Computed values

Calculations on orthorhombic BrI (No. 63) with HSE06+D3 yield a longest Br bond length in the first coordination shell of 2.713 Å.

Calculations on cubic Ta₃Sc (No. 225) with SevenNet-l3i5 (machine-learned potential) yield a K0 of 141 GPa.

With MVS, we obtain for RuPtRhAl (F-43m) a ⟨vF⟩ of 2.097 10⁵ m/s.

Calculations on tetragonal MnNb₈ (No. 139) with MACE-MPA-0 (machine-learned potential) yield an elastic constant C44 of 20.03 GPa, a VRH Poisson's ratio of 0.403, a vL (polycrystal) of 5.200 km/s, a polycrystalline transverse sound velocity of 2.096 km/s and a ΘD (elastic) of 272.7 K.

With optB86b-vdW, we obtain for monoclinic C₁₈H₁₆O₄S₂ (No. 14) (at 2 GPa) a me* of 7.41 m_e.

With DFT-LDA, we obtain for In6AsSb5 (Pmmm) (remark: doubtful: it includes the strain energy of another functional's geometry) a ΔEf of 0.12 eV per atom.

With r2SCAN meta-GGA, we obtain for tetragonal NiRb₃O₂ (No. 136) (+1.5% uniaxial strain along [110]) a net spin moment of 0.17 μB/atom.

With HSE06 hybrid DFT, we obtain for orthorhombic Mg₂BeSeTe₂ (No. 44) (-1.2% biaxial strain in the (010) plane) a calculated minimum direct band gap of 2.395 eV, an optical transition energy (median) of 6.299 eV, a strain energy Es of 1.964 meV atom⁻¹ and a ⟨σ∥⟩ (tension positive) of -0.987 GPa.

Calculations on zeta′-SnAu₅ (+1.5% shear strain between [0001] and [1-100]) with DFT (PBEsol) yield a density of states within about 0.2 eV of the Fermi energy of 0.273 states/eV per atom and a σ_shear of 0.523 GPa.

With DFT (PBEsol), we obtain for trigonal Hg₂TlRbSb₂ (No. 164) a cell volume per atom of 33.0 Å³/atom.

With r2SCAN meta-GGA, we obtain for rhombohedral Al₂Fe₅C₃ (No. 166) a density of states within about 0.2 eV of the Fermi energy of 0.388 states/eV per atom, a spin polarisation near the Fermi level of -40.79 % and a largest local magnetic moment (spin contribution) of 2.090 Bohr magnetons.

With r2SCAN+D4, we obtain for triclinic C₁₇H₂₂B₁₀ (No. 2) (at 6 GPa) a me* of 2.49 m_e.

Calculations on AuGeSb (F-43m) (+2% uniaxial strain along [110]) with HSE06 hybrid DFT yield a calculated Eg of 0.00 eV.

Calculations on monoclinic ordered In₀.₄Ga₀.₆As (No. 8) with PET-OMat-S (machine-learned potential) yield a cell volume per atom of 26.1 Å³/atom.

With r2SCAN meta-GGA, we obtain for tetragonal Pt₄LiCa₂Ge₃ (No. 115) a cell volume per atom of 18.3 Å³/atom.

With r2SCAN+D3(BJ), we obtain for monoclinic ZrSn₃S₄Se₄ (No. 10) a ΔEf of -0.77 eV per atom.

Calculations on monoclinic ordered Mg₀.₂₅Zn₀.₇₅O (No. 6) (+1.5% uniaxial strain along [001], other dimensions held) with DFT (PBEsol) yield a strain energy Es of 1.446 meV atom⁻¹ and a σ (uniaxial, tension positive) of 2.933 GPa.

Calculations on PtAg3 (I4/mmm) with BLYP yield a cell volume per atom of 18.5 Å³/atom.

With r2SCAN meta-GGA, we obtain for tetragonal CuPt₆Zr (No. 123) (at 4 GPa) a unit cell dimension a of 3.940 Å, a c-axis length of 7.799 Å, a calculated density of 18.17 g/cm^3, a nearest-neighbor distance averaged over all atoms of 2.746 Å, a shortest Cu–X distance (X in the first shell) of 2.732 Å and a longest Cu bond length in the first coordination shell of 2.786 Å.

Calculations on tetragonal Pt₂YP₂ (No. 129) with SevenNet-l3i5 (machine-learned potential) yield a lowest Γ-point phonon frequency excluding acoustic modes (imaginary reported as negative) of -58.90 cm^-1.

Calculations on β-magnesium molybdate (-2.25% biaxial strain in the (001) plane, other dimensions held) with PBEsol0 yield a calculated minimum direct band gap of 6.067 eV. Experiment gives unstrained MgMoO4 (C2/m) a band gap of 4.97 eV (single crystal, optical absorption edge).

With SevenNet-0 (machine-learned potential), we obtain for Zn5MnPt6 (Immm) (remark: not the ground state) a ΔEf of -0.53 eV per atom.

With PBEsol+DMFT, we obtain for tetragonal PbNiFe₂ (No. 123) a maximum long-time d-shell magnetic moment in the paramagnetic phase of 2.310 Bohr magnetons and a largest instantaneous d-electron local moment of 2.595 Bohr magnetons.

Calculations on trigonal Ge₅Si₁₀C (No. 156) with MACE-MPA-0 (machine-learned potential) yield a ΔEf of 0.15 eV per atom.

Calculations on monoclinic Al₂NiS₄ (No. 12) with HSE06 hybrid DFT yield a calculated Eg of 2.50 eV.

With r2SCAN meta-GGA, we obtain for orthorhombic In₂AlPdRh₂Zr₃ (No. 38) a calculated Eg of 0.00 eV.

Calculations on monoclinic Ta₃Hf₂Cr₃C₈ (No. 10) with DFT (PBEsol) yield a density of states within about 0.4 eV of the Fermi energy of 0.490 states/eV per atom, a spin polarisation near the Fermi level of 31.49 % and a largest local magnetic moment (spin contribution) of 1.644 Bohr magnetons.

With HSE06 hybrid DFT, we obtain for tetragonal Nb₂CrCN₂ (No. 139) a calculated Eg of 0.00 eV.

With MACE-MPA-0 (machine-learned potential), we obtain for tetragonal PbSn₃ (No. 122) a cell volume per atom of 29.8 Å³/atom.

With HISS, we obtain for tetragonal lead(II) titanate (+0.75% shear strain between [110] and [001]) a calculated minimum direct band gap of 4.474 eV and a directionally averaged hole effective mass (harmonic mean) of 0.544 m_e.

Calculations on Ag (metallic silver) (+0.75% biaxial strain in the (111) plane) with LAK (remark: doubtful: the k-mesh, or the interpolation on it, may be too coarse) yield a strain energy Es of 2.086 meV atom⁻¹ and a ⟨σ∥⟩ (tension positive) of 0.980 GPa.

Calculations on trigonal RhLiCs₂F₆ (No. 164) (+1% uniaxial strain along [11-20]) with EV93 (remark: doubtful) yield a me* of 7.41 m_e.